Q: What does r²SCAN+U give for CsRu3O6 in No. 11?
A: The elastic shear modulus is 22 GPa and the elastic modulus (E) is 57 GPa.

Task: estimate the r2SCAN meta-GGA result for cubic rubidium calcium fluoride.
Answer: elastic shear modulus 30 GPa and elastic modulus (E) 76 GPa
Experiment gives it a shear modulus of 27.28 GPa (cubic perovskite, 298 K, Hill average of measured single-crystal elastic constants, ultrasonic pulse).

Q: What does r2SCAN meta-GGA give for FeCo2NiPt2 in No. 65?
A: The elastic shear modulus is 93 GPa and the elastic modulus (E) is 243 GPa.

Q: What does r2SCAN meta-GGA give for Li7Ba6Cu3MgGe4Si2S24 in No. 1?
A: The elastic shear modulus is 25 GPa and the elastic modulus (E) is 64 GPa.

Task: estimate the r2SCAN meta-GGA result for Pb2ZrTcO6 in P21/c.
Answer: elastic shear modulus 69 GPa and elastic modulus (E) 183 GPa

Task: estimate the r²SCAN+rVV10 result for CuSn2As3 in No. 9.
Answer: elastic shear modulus 33 GPa and elastic modulus (E) 84 GPa

Q: What does r²SCAN+rVV10 give for Sc5BiSb4 in No. 194?
A: The elastic shear modulus is 43 GPa and the elastic modulus (E) is 108 GPa.

Task: estimate the r²SCAN+rVV10 result for SrThSbS in P4/nmm.
Answer: elastic shear modulus 38 GPa and elastic modulus (E) 96 GPa

Task: estimate the r²SCAN+U result for RhTiCl6 in C2.
Answer: elastic shear modulus 11 GPa and elastic modulus (E) 28 GPa

Q: What does r²SCAN+U give for VSiO4 in No. 63?
A: The elastic shear modulus is 86 GPa and the elastic modulus (E) is 209 GPa.

Task: estimate the r2SCAN meta-GGA result for Fe2Pd7 in C2/m.
Answer: elastic shear modulus 62 GPa and elastic modulus (E) 167 GPa

Task: estimate the r²SCAN+rVV10 result for ScZrBi2 in No. 187.
Answer: elastic shear modulus 38 GPa and elastic modulus (E) 97 GPa

Q: What does r²SCAN+rVV10 give for CdZnBe2Te4 in I-4?
A: The elastic shear modulus is 28 GPa and the elastic modulus (E) is 71 GPa.

Q: What does r2SCAN meta-GGA give for W2ReRh3 in No. 11?
A: The elastic shear modulus is 176 GPa and the elastic modulus (E) is 447 GPa.

Q: What does GGA-PBEsol give for CsSc3Te4 in P-3m1?
A: The elastic shear modulus is 24 GPa and the elastic modulus (E) is 60 GPa.

Task: estimate the r2SCAN meta-GGA result for Ir4Be3Zn in No. 123.
Answer: elastic shear modulus 125 GPa and elastic modulus (E) 323 GPa

Q: What does r2SCAN meta-GGA give for TiO2 (titania) in No. 139?
A: The elastic shear modulus is 62 GPa and the elastic modulus (E) is 167 GPa.
Experimentally, TiO2 (P42/mnm) has a Young's modulus of 285.1 GPa (Hill average of measured elastic constants). Experimentally, TiO2 (phase not stated) has a shear modulus of 111 GPa.

Q: What does r2SCAN meta-GGA give for CuZr2N2S2 in No. 160?
A: The elastic shear modulus is 43 GPa and the elastic modulus (E) is 116 GPa.

Task: estimate the r2SCAN meta-GGA result for MgSb2O4 in No. 135.
Answer: elastic shear modulus 24 GPa and elastic modulus (E) 64 GPa

Task: estimate the r²SCAN+rVV10 result for NdSI (neodymium sulfide iodide) in No. 129.
Answer: elastic shear modulus 14 GPa and elastic modulus (E) 37 GPa

Task: estimate the r2SCAN meta-GGA result for KNd2CuS4 in Cmcm.
Answer: elastic shear modulus 30 GPa and elastic modulus (E) 75 GPa

Q: What does r²SCAN+rVV10 give for Ca3Mg2Ru2Si2 in I4/mmm?
A: The elastic shear modulus is 34 GPa and the elastic modulus (E) is 83 GPa.

Task: estimate the r2SCAN meta-GGA result for Zr4NbC5 in I4/m.
Answer: elastic shear modulus 187 GPa and elastic modulus (E) 447 GPa

Task: estimate the r2SCAN meta-GGA result for Co3NiSi4 in No. 146.
Answer: elastic shear modulus 119 GPa and elastic modulus (E) 307 GPa

Task: estimate the r2SCAN meta-GGA result for HgZn2Si3As6 in No. 43.
Answer: elastic shear modulus 44 GPa and elastic modulus (E) 110 GPa

Q: What does r2SCAN meta-GGA give for beta-digallium triselenide?
A: The elastic shear modulus is 23 GPa and the elastic modulus (E) is 57 GPa.
In the lab, Ga2Se3 (F-43m) shows a Young's modulus of 60.5 GPa (Berkovich nanoindentation).

Q: What does r²SCAN+rVV10 give for CsHfTa16Bi2 in No. 99?
A: The elastic shear modulus is 44 GPa and the elastic modulus (E) is 118 GPa.

Task: estimate the r²SCAN+U result for VMoO2 in No. 7.
Answer: elastic shear modulus 66 GPa and elastic modulus (E) 174 GPa

Task: estimate the r2SCAN meta-GGA result for SrLa12Sn2MoO24 in P-1.
Answer: elastic shear modulus 39 GPa and elastic modulus (E) 106 GPa

Task: estimate the r²SCAN+rVV10 result for α-selenium(IV) oxide.
Answer: elastic shear modulus 15 GPa and elastic modulus (E) 38 GPa

Q: What does r²SCAN+rVV10 give for Al3SbTe2 in P3m1?
A: The elastic shear modulus is 18 GPa and the elastic modulus (E) is 45 GPa.

Task: estimate the r²SCAN+rVV10 result for VO2F in Cmcm.
Answer: elastic shear modulus 44 GPa and elastic modulus (E) 105 GPa